{"compound": "TeAs2", "space_group": "P-3m1", "system": "at 1.5 GPa", "method": "rev-vdW-DF2", "average volume per atom [Å^3/atom]": 24.3}
{"compound": "In3Al2P2N2As", "space_group": "Pm", "system": "+2% uniaxial strain along [001]", "method": "SG4", "average volume per atom [Å^3/atom]": 19.4}
{"compound": "Sc2Zn3Si", "space_group": "Fmmm", "method": "DFT (r2SCAN)", "average volume per atom [Å^3/atom]": 16.7}
{"compound": "ordered Hf0.25Zr0.5Ti0.25S2", "space_group": "C222", "method": "DFT-PBEsol", "average volume per atom [Å^3/atom]": 21.9}
{"compound": "Nb10Ge7", "space_group": "P-31m", "method": "DFT (r2SCAN)", "average volume per atom [Å^3/atom]": 16.7}
{"compound": "HfSi5N8", "space_group": "I-4", "system": "+3% biaxial strain in the (001) plane", "method": "SCAN+rVV10", "average volume per atom [Å^3/atom]": 10.5}
{"compound": "CO2", "space_group": "R-3c", "measured": "CO2 (Pa-3): volume = 14.82 Å³/atom (150 K, diffraction)", "method": "HSE06+D3", "average volume per atom [Å^3/atom]": 15.2}
{"compound": "VCrMo2C2N2", "space_group": "P-3m1", "method": "DFT (r2SCAN)", "average volume per atom [Å^3/atom]": 9.4}
{"compound": "CoNi3SiGe", "space_group": "P3m1", "system": "at 6 GPa", "method": "DFT (LDA)", "average volume per atom [Å^3/atom]": 10.3}
{"compound": "Nb5Pb", "space_group": "Cmmm", "system": "+0.5% biaxial strain in the (010) plane", "method": "hybrid DFT (HSE06)", "average volume per atom [Å^3/atom]": 18.7}
{"compound": "SiCP2", "space_group": "Pmn2_1", "method": "rev-vdW-DF2", "average volume per atom [Å^3/atom]": 14.7}
{"compound": "FeCu2Al4", "space_group": "R-3m", "system": "R-3m order with 50% unlike pairs", "method": "PET-OMat-S (machine-learned potential)", "average volume per atom [Å^3/atom]": 13.9}